Simulation summary

Measurements on GaSe (P63/mmc) find a smallest direct gap of 1.97 eV (powder, diffuse reflectance). At the PBE0@PBE level, β-GaSe in P63/mmc shows a theoretical minimum direct band gap of 2.299 eV. According to GGA-PBEsol, the (11-20) face of Y2CoAgSb2 in R3m (film thickness 9.1 Å) (remark: doubtful: the gap is so narrow that the bands may be crossed or inverted) has a theoretical minimum direct band gap of 0.178 eV. Measurements on bulk InSe (rhombohedral, R3m) find a smallest direct gap of 1.35 eV. At the vdW-DF-cx level, a 2D sheet of gamma-InSe (3-layer) shows a theoretical minimum direct band gap of 0.816 eV. At the r²SCAN level, AuInO2 in R-3m shows a theoretical minimum direct band gap of 1.347 eV. Experiment gives bulk Cd0.5Zn0.5Se (alloy, F-43m) a band gap of 2.1 eV (experimental value quoted from Adachi's 2009 compilation). According to HSE06@PBE, the (11-20) face of ordered Cd0.5Zn0.5Se in R3m (film thickness 10.3 Å) has a theoretical minimum direct band gap of 2.339 eV. According to optB86b-vdW, a 2D sheet of ordered W0.5Mo0.5S1.5Se0.5 in Pm (2-layer) has a theoretical minimum direct band gap of 1.223 eV. According to HSE06@PBE, the (010) face of Ge2N2O in Cmc21 (film thickness 11.6 Å) has a theoretical minimum direct band gap of 3.189 eV. According to vdW-DF-cx, BiCuSeO in P4/nmm has a theoretical minimum direct band gap of 0.494 eV. According to GGA-PBEsol, ordered Mg0.25Cd0.25Zn0.5O in Cm has a theoretical minimum direct band gap of 0.787 eV. Experimentally, bulk CdF2 (Fm-3m) has a smallest direct gap of 8.7 eV. At the LDA level, the (110) face of fluorite CdF2 in Fm-3m (film thickness 3.8 Å) shows a theoretical minimum direct band gap of 3.177 eV. According to LDA, the (110) face of HfSiO4 in I41/amd (film thickness 7.0 Å) has a theoretical minimum direct band gap of 4.148 eV. Experimentally, BiI3 (R-3) has a smallest direct gap of 1.96 eV (single crystal, spectroscopic ellipsometry). At the PBEsol+D3(BJ) level, rhombohedral BiI3 shows a theoretical minimum direct band gap of 2.320 eV. At the GGA-PBE level, a thin film exposing the (110) face of SrCa2F6 (~10 Å slab cut parallel to the {111} planes of the cubic parent structure) shows a theoretical minimum direct band gap of 6.488 eV. In experiments on Ta2O5 (Amm2), the band gap is 4.0 eV (powder, diffuse reflectance). According to GGA-PBE, Ta2O5 in Pmmn has a theoretical minimum direct band gap of 2.732 eV. At the HSE06@PBE level, the (11-20) surface of MgZnTe2 in P3m1 (8.8 Å film) shows a theoretical minimum direct band gap of 3.067 eV. At the PBE+D3(BJ) level, MgHgZnTe3 in P3m1 shows a theoretical minimum direct band gap of 0.567 eV. According to GGA-PBEsol, the (010) face of Ge3STe2 in Cm (film thickness 4.0 Å) has a theoretical minimum direct band gap of 0.825 eV. According to rSCAN, InGaSTe in Pmn21 has a theoretical minimum direct band gap of 1.357 eV. At the r²SCAN level, the (11-20) face of In2CO in R3m (film thickness 3.7 Å) shows a theoretical minimum direct band gap of 1.322 eV. At the WC level, the (10-10) face of ordered Ge0.75Si0.25 in P63mc (d_slab = 3.4 Å, hydrogen termination) shows a theoretical minimum direct band gap of 1.934 eV. At the HSE06@PBE level, InGaAlP3 in P3m1 shows a theoretical minimum direct band gap of 1.785 eV. Experimentally, BN (hexagonal (layered), P63/mmc) has a smallest direct gap of 6.42 eV (film, 300 K, photocurrent excitation spectroscopy). At the PBE0@PBE level, a sheet of BN in P-6m2 (2 layers) shows a theoretical minimum direct band gap of 6.659 eV. In the lab, GeSe (Pnma) shows a smallest direct gap of 1.52 eV (nanostructure, 4 layers, diffuse reflectance). At the LDA level, a 2D sheet of alpha-GeSe in Pnma (3-layer) shows a theoretical minimum direct band gap of 0.939 eV. According to GGA-PBE, the (100) face of ordered Sr0.5Ca0.5TiO3 in I-42m (film thickness 10.9 Å) has a theoretical minimum direct band gap of 2.624 eV. According to r²SCAN, ScPO4 in I-4 has a theoretical minimum direct band gap of 5.792 eV. According to r²SCAN, TiSnS4 in Imma has a theoretical minimum direct band gap of 0.180 eV. At the PBE0@PBE level, a 2D sheet of t-BaSnF4 (2-layer) shows a theoretical minimum direct band gap of 5.167 eV. Experiment gives bulk CdCl2 (R-3m) a band gap of 6.4 eV (single crystal, near-normal-incidence reflectance). At the PBEsol+D3(BJ) level, a 2D sheet of CdCl2 in R-3m (1-layer) shows a theoretical minimum direct band gap of 3.832 eV. At the HSE06@PBE level, BiSbSeTe2 in Cm shows a theoretical minimum direct band gap of 0.237 eV. According to GGA-PBEsol, the (100) face of ordered CdS0.8Se0.2 in Imm2 (film thickness 8.3 Å) has a theoretical minimum direct band gap of 1.602 eV. Experiment gives bulk Sb2SeTe2 (alloy, R-3m) a band gap of 0.38 eV (4.2 K, infrared transmission). According to LDA, a sheet of Sb2SeTe2 in R3m (2 layers) has a theoretical minimum direct band gap of 0.379 eV. At the GGA-PBE level, La2OS2 in Pnma shows a theoretical minimum direct band gap of 2.173 eV.